Simulation summary

FePSe (space group Pmn21, orthorhombic) | MACE-MPA-0 (machine-learned potential) (remark: doubtful: it relaxed to a cell whose proportions differ from the given one's by over 8%) | formation energy per atom -0.36 eV/atom
TlHF2 (space group R-3m, rhombohedral), uniaxial strain ε = -0.5% along [0001] | r2SCAN meta-GGA | avg. transverse strain εT 0.193 %
AlBPSb (space group P3m1), +2% biaxial strain in the (0001) plane | r2SCAN meta-GGA | ε⊥ (normal to the (0001) plane) -0.517 %
Al4NiRhRu2 (space group Pmm2, orthorhombic), uniaxial strain ε = -2% along [100] | HSE06 hybrid DFT | V/N 12.7 Å³/atom
Ba2H3Br (space group P-3m1, trigonal) | r2SCAN meta-GGA | V/N 21.9 Å³/atom; vs lab value: volume = 21.56 Å³/atom (diffraction)
LiO (space group P42/mnm), -0.8% uniaxial strain along [100] | AM05 | lowest zone-center optical phonon frequency (negative if imaginary) 104.1 cm^-1
ordered PbS0.5Se0.25Te0.25 (space group P4mm, tetragonal), uniaxial strain ε = +4.5% along [100] | HSE06 hybrid DFT | calculated Eg (direct) 0.827 eV | strain energy 10.14 meV per atom | longitudinal stress in uniaxial tension (+) or compression (−) 2.457 GPa
Cu2ScYO4 (space group P-3m1, trigonal) | r2SCAN meta-GGA | V/N 14.0 Å³/atom
Nb2Rh2In (space group I4/mmm) | HSE06 hybrid DFT (remark: doubtful: it relaxed to a cell whose proportions differ from the given one's by over 8%) | V/N 16.8 Å³/atom
CaScTeSe (space group R3m) | DFT (PBEsol) | V/N 24.5 Å³/atom
Ga2Mg3O6 (space group R3m, rhombohedral), (0001) biaxial strain, ε∥ = -2.4%, ε⊥ = 0 | DFT (PBEsol) | static dielectric constant 10.2
InPbS3 (space group P-31m) | HSE06+D3(BJ) (remark: without LO-TO splitting) | highest Γ-point phonon frequency 343 cm^-1
TiGe (space group Cmcm, orthorhombic) | WC | density of electronic states g(E) within roughly 0.2 eV on either side of the Fermi level 0.515 states/eV per atom | mean Fermi speed 2.682 10⁵ m/s
ZnPtHf (space group P-62m, hexagonal) | TASK | density of electronic states g(E) within roughly 0.4 eV on either side of the Fermi level 0.507 states/eV per atom
W2RuNi (space group Pmm2), -1% uniaxial strain along [001] | PET-OMat-S (machine-learned potential) | strain energy 1.301 meV per atom | longitudinal stress in uniaxial tension (+) or compression (−) -2.793 GPa
HfSiC2 (space group Pmn21, orthorhombic) | r2SCAN meta-GGA | V/N 11.4 Å³/atom
Zn5MgS2Te4 (space group P3m1, trigonal), pressurized to 6 GPa | DFT-LDA | calculated Eg (direct) 0.178 eV
LuBa2PO6 (space group Fm-3m, cubic), under biaxial strain of +0.8% in the (001) plane | PBEsol+D3(BJ) | strain energy 1.514 meV per atom | average in-plane stress (σxx + σyy)/2 (tensile > 0) 2.686 GPa
Cu2AgFrSe2 (space group C2/m, monoclinic) | r²SCAN+D3(BJ)-ATM | V/N 31.3 Å³/atom
In4AlAs3Sb2 (space group R3m), +1.5% biaxial strain in the (0001) plane, other dimensions held | MACE-MPA-0 (machine-learned potential) (remark: without LO-TO splitting) | highest Γ-point phonon frequency 264 cm^-1
ordered Ag2CdSiSe0.5S3.5 (space group Pm, monoclinic) | HSE06 hybrid DFT | highest phonon frequency at q = 0 for the cell used in the calculation 518.1 cm^-1 | mixing enthalpy with respect to Pmn21 Ag2CdSiS4 and Pmn21 Ag2CdSiSe4 3.446 meV per atom
β-tellurium(VI) oxide, under biaxial strain of -1.5% in the (11-20) plane | r²SCAN0+SOC | calculated E_gap 4.25 eV; vs lab value: unstrained TeO3 (R-3c): band gap = 3.1 eV (reanalysis of a published diffuse reflectance spectrum)
hexagonal close-packed strontium | r2SCAN meta-GGA (remark: without LO-TO splitting) | highest Γ-point phonon frequency 94 cm^-1
Ce3SnO8 (space group Pm-3m) | optPBE-vdW | average electron effective mass 0.43 m_0
Co3Ni (space group Pmmm, orthorhombic) | PBEsol+DMFT | largest persistent d-electron local moment in the paramagnet 0.910 μB | largest unscreened (instantaneous) d-shell local moment 1.652 μB | mass enhancement m*/m 2.425
HgPdTl2Cl6 (space group C2/m, monoclinic) | PET-MAD-S 1.6 (machine-learned potential) | bulk modulus B0 15 GPa
Al4GaBAs6 (space group Cm, monoclinic) | rMS-RPBEl | V/N 21.7 Å³/atom
NaScBa2O4 (space group P4/mmm, tetragonal) | r2SCAN meta-GGA | formation energy per atom -2.79 eV/atom
HgNa2Te2 (space group I4/mmm, tetragonal) | HSE06 hybrid DFT | calculated Eg (direct) 2.057 eV
TiNbSi (space group Fmmm, orthorhombic) | DFT (PBEsol) | polycrystalline P-wave velocity 7.419 km/s | S-wave velocity of the polycrystalline material 4.401 km/s | elastic-constant Debye temperature TD 581.0 K
HfRu2Ti (space group P4/mmm) | mBEEF | density of electronic states g(E) within roughly 0.2 eV on either side of the Fermi level 0.223 states/eV per atom
orthorhombic magnesium silicon nitride (space group Pna21, orthorhombic) | r2SCAN meta-GGA | unit-cell edge length a 5.272 Å | length of lattice vector b 6.453 Å | cell length c 4.985 Å | crystal density 3.149 g/cm3 | mean nearest-neighbour (NN) spacing 1.822 Å; vs lab value: a = 5.282, b = 6.459, c = 4.986 Å (293 K, powder XRD, on the paper's own axes), density = 3140 kg/m³ (ceramic, 300 K)